compound  symmetry  case  experimental value  theory  remark  result
FeCoPtNi  Pmmm, #47  -  -  GGA-PBEsol  -  E_f -0.14 eV per atom
InGa2Sb3  P63mc  -  -  GGA-PBE  -  unit-cell edge length a 4.482 angstrom; unit-cell edge length c 22.19 angstrom; crystal density 5.328 g/cm^3; nearest-neighbor distance averaged over all atoms 2.726 angstrom
In3B2AlSb6  C222, #21  -  -  r²SCAN  -  E_f 0.12 eV per atom
W6Co6B  Fd-3m, #227  -  -  GGA-PBE  -  max. atomic spin moment ms 0.000 μ_B
Ti2N2ClBr  Pmm2  -  -  r²SCAN  doubtful  electron effective mass m* 0.42 m0
HgZnSSe  P3m1, #156  (0001)-plane biaxial strain: -1.5%  -  GGA-PBE  -  strain energy 3.349 meV/atom; average in-plane normal stress (+ tensile, − compressive) -1.349 GPa
ZrN  Fm-3m, #225  in the unit cell of NbN  unstrained ZrN (Fm-3m): bulk modulus = 248 GPa  GGA-PBE  -  bulk modulus K 404 GPa
PrBi2O4I  P4/mmm, #123  +1% strain along [100], no Poisson relaxation  -  GGA-PBEsol  -  nearest-neighbor distance averaged over all atoms 2.449 angstrom; minimum first-shell coordination distance d_min of Bi 2.257 angstrom; longest Bi bond length in the first coordination shell 2.268 angstrom
V5B2Si  I4/mcm, #140  uniaxial strain ∥ [001]: +1%  -  r²SCAN  -  density of states N(E) averaged over approximately EF ± 0.4 eV 0.430 states/eV per atom; strain energy 1.299 meV/atom; σ (uniaxial, tension positive) 3.821 GPa
Ba2LaSbO6  Fm-3m, #225  -  -  r²SCAN  -  crystal density 6.439 g/cm^3; nearest-neighbor distance averaged over all atoms 2.241 angstrom; unit-cell edge length a 8.668 angstrom; d_min(La–any atom) 2.344 angstrom
Co2PBr  P-6m2, #187  (0001)-plane biaxial strain: -0.5%  -  r²SCAN  -  avg. Fermi velocity vF 2.159 10⁵ m/s; strain energy 0.629 meV/atom; average in-plane normal stress (+ tensile, − compressive) -1.290 GPa
NiAgIn  P63/mmc, #194  in the unit cell of NiCuIn  -  GGA-PBEsol  -  net magnetic moment μ 0.00 μB/atom
Hg2Mn4Se5Te  P3m1, #156  -  -  HSE  -  net magnetic moment μ 1.67 μB/atom
NaLiCo2O4  Pmm2  -  -  GGA-PBE  doubtful: it includes the strain energy of another functional's geometry  E_f -1.22 eV per atom
ScPb2NbO6  Pmm2, #25  +1.6% strain along [010], no Poisson relaxation  -  MACE-MPA-0 (machine-learned potential)  -  strain energy 2.187 meV/atom; σ (uniaxial, tension positive) 2.956 GPa
AuAg2Bi2  Cmce  +1.2% biaxial strain in the (100) plane  -  GGA-PBEsol  doubtful  density of states N(E) averaged over approximately EF ± 0.2 eV 0.415 states/eV per atom
YNbMo4  F-43m, #216  -  -  GGA-PBEsol  -  V/N 17.9 Å³/atom
SnSSe  -  atomically thin sheet, strained +2.4% along both in-plane axes  -  HSE06@PBE  doubtful  electron affinity (EA) 4.92 eV
WMoGe2Si2  Amm2  +3% biaxial strain in the (001) plane  -  r²SCAN  -  longest Ge bond length in the first coordination shell 2.749 angstrom; strain component in the direction normal to (001) -1.015 %
η-AuSn4  Ccce  -  AuSn4 (Aea2): volume = 24.84 Å³/atom (diffraction)  MACE-MPA-0 (machine-learned potential)  -  V/N 26.2 Å³/atom
Ta2CSi  Pmm2, #25  in the unit cell of Hf2CSi  -  GGA-PBE  -  density of states N(E) averaged over approximately EF ± 0.2 eV 0.626 states/eV per atom; avg. Fermi velocity vF 2.741 10⁵ m/s
Mg4S2SeTe  P3m1, #156  -  -  GGA-PBEsol  -  frequency of the lowest Γ-point optical mode (negative values denote imaginary frequencies) 34.40 1/cm
TaNbAsP  Imm2, #44  (001)-plane biaxial strain: -3%  -  GGA-PBEsol  -  theoretical electronic band gap 0.00 eV
K2Zn3P2I2  Ima2, #46  -  -  PET-OMAD-S (machine-learned potential)  doubtful  bulk modulus K 19 GPa